Computed values

MgLu3N (space group Pm-3m, No. 221) by HSE06 → mean atomic volume 21.5 Å^3/atom
YZn2Al2 (space group I4/mmm, No. 139) by PBEsol → mean atomic volume 17.8 Å^3/atom
NiCu2 (space group I4/mmm, No. 139), [110] axis strained uniaxially by -0.8% by optPBE-vdW → mean atomic volume 11.7 Å^3/atom
SnTaNbO6 (space group Cm, No. 8), -1% biaxial strain parallel to (001) by SevenNet-l3i5 (machine-learned potential) → mean atomic volume 14.9 Å^3/atom
InTaSe4 (space group P2/c) by r2SCAN → mean atomic volume 25.0 Å^3/atom
KIrTe2 (space group P-3m1, No. 164) by TM → mean atomic volume 27.5 Å^3/atom
BaCa2Pb3S6 (space group C2/m, No. 12) by r2SCAN+rVV10+SOC → mean atomic volume 26.3 Å^3/atom
BaPdO3 (space group P6322, No. 182) by PBEsol → mean atomic volume 16.7 Å^3/atom
NiSnO2 (space group P63/mmc, No. 194) by PET-OMat-S (machine-learned potential) (remark: not the ground state) → mean atomic volume 13.2 Å^3/atom
LiIrTe2 (space group P-3m1) by PBEsol → mean atomic volume 21.1 Å^3/atom
K3AgO2 (space group Ibam) by SevenNet-l3i5 (machine-learned potential) → mean atomic volume 21.5 Å^3/atom [experimental value: K3AgO2 (P212121): volume = 21.24 Å³/atom (diffraction)]
6H-carborundum, +0.5% biaxial strain parallel to (10-10) by GFN1-xTB (tight binding) → mean atomic volume 11.4 Å^3/atom [experimental value: unstrained SiC (6-layer polytype, P63mc): volume = 10.36 Å³/atom (diffraction)]
AgCuIn2S4 (space group I-4) by HSE06 → mean atomic volume 23.1 Å^3/atom
AlB2N3 (space group Cm, No. 8), under an applied pressure of 7.5 GPa by LDA → mean atomic volume 8.1 Å^3/atom
Cu2HOCl (space group P4mm, No. 99) by optB88-vdW → mean atomic volume 13.2 Å^3/atom
GaIn3N4 (space group Pmn21, No. 31) by HSE03 → mean atomic volume 14.4 Å^3/atom
zincblende lithium iodide by PBEsol → mean atomic volume 31.8 Å^3/atom [experimental value: LiI (Fm-3m): volume = 27.00 Å³/atom (diffraction)]
Ga2AlBSb4 (space group P3m1), -2% biaxial strain in the (0001) plane by rev-vdW-DF2 → mean atomic volume 26.3 Å^3/atom
SrBaO2 (space group I41/amd, No. 141) by PET-OMat-S (machine-learned potential) → mean atomic volume 19.9 Å^3/atom
Cs2KCo3Se6 (space group C2/m, No. 12), +1.2% biaxial strain parallel to (100) by r2SCAN → mean atomic volume 23.3 Å^3/atom
ZrSi2 (zirconium disilicide) (space group Cmmm, No. 65) by r2SCAN+rVV10 → mean atomic volume 16.9 Å^3/atom [experimental value: ZrSi2 (Cmcm): volume = 16.71 Å³/atom (diffraction)]
GeSiCSn (space group P3m1) by MACE-MPA-0 (machine-learned potential) → mean atomic volume 18.7 Å^3/atom
Ti5Sn (space group Cmmm, No. 65) by PBEsol → mean atomic volume 17.2 Å^3/atom
Ag2ScF5 (space group Immm), at 6 GPa by r2SCAN+D3(BJ)-ATM → mean atomic volume 13.1 Å^3/atom